At the DFT-HSE06 level, a (110) slab of NaH (space group Fm-3m, no. 225) (a half layer of NaH termination above NaH, from the bulk band edges) shows an EA of 0.17 eV.
According to DFT-HSE06, the (101) surface of SrZnSbF (space group P4/nmm) (ending in Sr over ZnF, from the bulk band edges) has an EA of 2.31 eV.
At the DFT-HSE06 level, a (010) slab of SnPb3Te4 (space group Pmn21, no. 31) (2 Te termination above 2 Pb, from the bulk band edges) shows an EA of 3.43 eV.
At the DFT-HSE06 level, a (130) slab of pinchite (Hg5O4Cl2) (Cl termination above HgO2, from the bulk band edges) shows an EA of 5.64 eV.
According to DFT-HSE06, a (110) slab of GaY3S6 (space group Cmc21, no. 36) (S termination above Y, from the bulk band edges) has an EA of 3.24 eV.
At the DFT-r2SCAN level, a (110) slab of GaP2O6F (space group C2/c, no. 15) (O termination above PO, from the bulk band edges) shows an EA of 4.92 eV.
At the r2SCAN+U level, a (010) slab of MnGe2F6 (space group P21/c, no. 14) (Ge termination above F, F and F, from the bulk band edges) shows an EA of 2.12 eV.
At the DFT-HSE06 level, the (111) surface of beta-SnSe (space group Cmcm) (ending in SnSe over SnSe, from the bulk band edges) shows an EA of 4.15 eV. In experiments on SnSe (orthorhombic (GeS-type, Pnma)), the electron affinity is 4.03 eV ((100) face, photoemission plus optical absorption).
According to DFT-r2SCAN, a (210) slab of warwickite MgGaO4B (4 O termination above B, from the bulk band edges) has an EA of 2.55 eV.
According to DFT-r2SCAN, a (102) slab of AlInCu2S4 (space group I-4, no. 82) (S termination above Cu2InAlS3, from the bulk band edges) has an EA of 4.29 eV.
According to DFT-HSE06, a (001) slab of Ruddlesden–Popper FeSr2O3F (F termination above Sr, from the bulk band edges) has an EA of 0.76 eV.
According to DFT-HSE06, a (10-11) slab of Sr6CaZrB6O18 (space group R-3, no. 148) (O termination above B, from the bulk band edges) has an EA of 1.59 eV.
According to DFT-r2SCAN, a (11-20) slab of BaCa6O17P4 (space group R-3m, no. 166) (2 Ca termination above 4 O, from the bulk band edges) has an EA of -0.69 eV.
At the r2SCAN+U level, a (11-23) slab of Mn3Na2Cl8 (space group R-3m, no. 166) (0.5 Cl (out of 2 Cl) termination above a half layer of Mn, 1.5 Cl (out of 2 Cl) and Cl, from the bulk band edges) shows an EA of 2.90 eV.
At the DFT-r2SCAN level, a (100) slab of half-Heusler SnNiTi (space group F-43m, no. 216) (Ni termination above TiSn, from the bulk band edges) shows an EA of 3.87 eV.
According to DFT-HSE06, a (21-30) slab of 2H-GaAs (GaAs termination above GaAs, from the bulk band edges) has an EA of 3.81 eV. Experimentally, GaAs (F-43m) has an electron affinity of 4.07 eV (p-type).